Tl3PbBr5 (P41): theory against experiment

Volume: calculated: r²SCAN+rVV10 32.17 Å³/atom | expt.: 34.10 Å³/atom (diffraction)